Computed values

| Compound | Symmetry | System | Theory | Volume [Å³ per atom] | experiment |
|---|---|---|---|---|---|
| ReO2 | P42/mnm | - | DFT-r2SCAN | 11 | ReO2 (Pbcn): volume 10.41 Å³/atom (diffraction) |
| cubic SnMo2O8 (tin molybdenum oxide) | P213 | - | DFT-r2SCAN | 17 | - |
| orthorhombic Fe2GeN3 | Cmc21 | - | DFT-r2SCAN | 11 | - |
| rhombohedral CsY7Bi2Te6 (cesium yttrium bismuth telluride) | R-3m | - | r2SCAN+rVV10 | 32 | - |
| garnet-type La3Sc2Ga3O12 | - | - | DFT-r2SCAN | 13 | - |
| CsSbH | C2/m | - | r2SCAN+rVV10 | 40 | - |
| Li2Ca6Sc4O11 | R-3m | - | DFT-PBEsol | 13 | - |
| rhombohedral Tl2ScInS4 (thallium scandium indium sulfide) | R-3m | - | r2SCAN+rVV10 | 23 | - |
| SrNi9 | P-1 | - | DFT-r2SCAN | 15 | - |
| tetragonal MgHfN2 (magnesium hafnium nitride) | I41/amd | - | DFT-HSE06 | 11 | - |
| orthorhombic Ir-Pt compound Ir2Pt | Pnma | - | DFT-HSE06 | 14 | - |
| 4H-gallium nitride | - | - | DFT-HSE06 | 11 | - |
| hexagonal Zn7O6S | P63 | - | DFT-r2SCAN | 13 | - |
| rhombohedral CuAs2Te2 | R-3m | - | rev-vdW-DF2 | 24 | - |
| hexagonal CaGa2N2 (calcium gallium nitride) | P63/mmc | - | DFT-r2SCAN | 13 | - |
| orthorhombic Ca4GaSe3 (calcium gallium selenide) | Cmcm | - | DFT-r2SCAN | 26 | - |
| orthorhombic Li3PS4 (lithium thiophosphate) | Pna21 | - | DFT-r2SCAN | 20 | - |
| BaBeGe | P63/mmc | - | DFT-r2SCAN | 25 | - |
| tetragonal ordered CuGa0.5Al0.5Se2 | I-4 | - | DFT-r2SCAN | 22 | - |
| CuAu3Ga2Al2Te8 | P2 | - | DFT-r2SCAN | 29 | - |
| orthorhombic SrCN2 (strontium cyanamide) | Pnnm | - | r2SCANh | 17 | SrCN2 (R-3m): volume 17.12 Å³/atom (293 K, diffraction) |
| hexagonal TaP (tantalum phosphide) | P-6m2 | - | DFT-r2SCAN | 16 | - |
| orthorhombic IrAsSe | Pca21 | spin-paired calculation | r2SCAN+rVV10 | 18 | - |
| MnGe2O6 | Pnnm | - | DFT-HSE06 | 9 | - |
| cubic V-W compound V2W | Fd-3m | - | DFT-r2SCAN | 14 | - |
| tetragonal Zr2CO | I41/amd | - | DFT-r2SCAN | 13 | - |
| tetragonal Nb3Tc4ZnSi (niobium technetium zinc silicide) | I4mm | - | DFT-PBEsol | 15 | - |
| trigonal CuCrTe2 (copper chromium telluride) | P-3m1 | - | DFT-r2SCAN | 22 | - |
| cubic La4BiTe3 (lanthanum bismuth telluride) | Pm-3m | - | DFT-r2SCAN | 35 | - |
| monoclinic ZrPo3 | P21/m | - | r2SCAN+rVV10 | 32 | - |
| orthorhombic W9O22N2 | Cmmm | - | DFT-PBEsol | 13 | - |
| orthorhombic Mg2CdGa2Sb2Se3 | Imm2 | - | DFT-r2SCAN | 28 | - |